Simulation summary

| crystal | symmetry | case | functional | remark | result | experiment |
|---|---|---|---|---|---|---|
| Al15Ga3Pd6Gd2 | R32, rhombohedral | - | PBE+U | - | maximum atom-resolved spin moment 6.940 Bohr magnetons | - |
| ErSi2 | P6/mmm, hexagonal | under biaxial strain of -3% in the (0001) plane, other dimensions fixed | PBEsol | - | maximum atom-resolved spin moment 2.347 Bohr magnetons; average in-plane normal stress (+ tensile, − compressive) -8.774 GPa | - |
| Sn2CoRu | P21, monoclinic | ε_biax = -0.5% in the (010) plane | PBE | - | maximum atom-resolved spin moment 0.944 Bohr magnetons; strain energy per atom 0.645 meV per atom; average in-plane normal stress (+ tensile, − compressive) -1.133 GPa | - |
| KFeHf2O6 | Amm2 | - | WC | not the ground state | maximum atom-resolved spin moment 3.847 Bohr magnetons | - |
| ordered MnSe0.5Te0.5 | P2/m, monoclinic | uniaxially strained by +1.5% along [001] | PBEsol+U | - | maximum atom-resolved spin moment 4.549 Bohr magnetons | - |
| MnSe | F-43m, cubic | FM | r²SCAN | - | maximum atom-resolved spin moment 4.489 Bohr magnetons | - |
| CoNa5SO2 | P4/mmm, tetragonal | ε_biax = -1% in the (001) plane | vdW-DF-cx | - | maximum atom-resolved spin moment 1.701 Bohr magnetons | - |
| CrAgSe2 | R-3m, rhombohedral | in the unit cell of NaCrSe2 | r²SCAN | - | maximum atom-resolved spin moment 3.231 Bohr magnetons | unstrained CrAgSe2 (hexagonal delafossite-type, polar R3m): ordered moment = 2.53 μB (for Cr, 1.5 K, neutron powder diffraction) |
| NaNdS2 | R-3m | +1% biaxial strain in the (0001) plane, other dimensions held | r2SCAN0+D4 | - | maximum atom-resolved spin moment 2.992 Bohr magnetons | - |
| CrAgP2Se6 | - | atomically thin sheet, +2.4% in-plane uniaxial strain perpendicular to the shortest lattice vector | HSE06 | - | maximum atom-resolved spin moment 3.133 Bohr magnetons | - |
| Tl2MnGeTe4 | I-42m | +1.2% biaxial strain in the (001) plane | RPBE | - | maximum atom-resolved spin moment 4.430 Bohr magnetons | - |
| AlFeLa2O6 | C2/m, monoclinic | - | revPBE | - | maximum atom-resolved spin moment 3.961 Bohr magnetons | - |
| A-site-ordered spinel Cr4InCuS8 | - | - | rSCAN | - | maximum atom-resolved spin moment 2.831 Bohr magnetons | ordered moment = 2.54 μB (A-site ordered spinel (breathing pyrochlore), for Cr, 2 K, powder neutron diffraction) |
| Ni-diopside (NiCaSi2O6) | - | uniaxially strained by -2% along [001] | PBE | - | maximum atom-resolved spin moment 1.620 Bohr magnetons; strain energy per atom 2.356 meV per atom; tension-positive uniaxial stress -3.110 GPa | - |
| Ni2V2Ta2B | I-4m2, tetragonal | - | PBE | - | maximum atom-resolved spin moment 0.240 Bohr magnetons | - |
| EuFe2PAs | I4mm | -1.6% uniaxial strain along [100] | PBE | - | maximum atom-resolved spin moment 6.495 Bohr magnetons; strain energy per atom 2.122 meV per atom; tension-positive uniaxial stress -2.656 GPa | - |
| SnCrCuS4 | Imma, orthorhombic | [100]–[001] shear strain: +3% | PBEsol | - | maximum atom-resolved spin moment 2.516 Bohr magnetons; strain energy per atom 2.615 meV per atom; shear stress 1.520 GPa | - |
| Cr2MnAl3O9 | P21 | - | r²SCAN | - | maximum atom-resolved spin moment 3.660 Bohr magnetons | - |
| calcite-type VBO3 | - | (0001)-layered antiferromagnetic order | WC | - | maximum atom-resolved spin moment 1.640 Bohr magnetons | - |
| H4MnO2Cl2 | C2/m, monoclinic | - | PBE | - | maximum atom-resolved spin moment 4.123 Bohr magnetons | - |
| FeNa2F5 | C2/c, monoclinic | - | r²SCAN | - | maximum atom-resolved spin moment 4.280 Bohr magnetons | - |
| Al2GaTiSb4 | P-4m2, tetragonal | - | HSE06 | - | maximum atom-resolved spin moment 0.907 Bohr magnetons | - |
| CrF3 | R-3c, rhombohedral | (10-10)-layered antiferromagnetic order | PBEsol+U | - | maximum atom-resolved spin moment 2.861 Bohr magnetons | CrF3 (R-3c): ordered moment = 3 μB (for Cr, 4.2 K) |
| CrCu4F7 | R3m, rhombohedral | - | PBE+U | - | maximum atom-resolved spin moment 3.000 Bohr magnetons | - |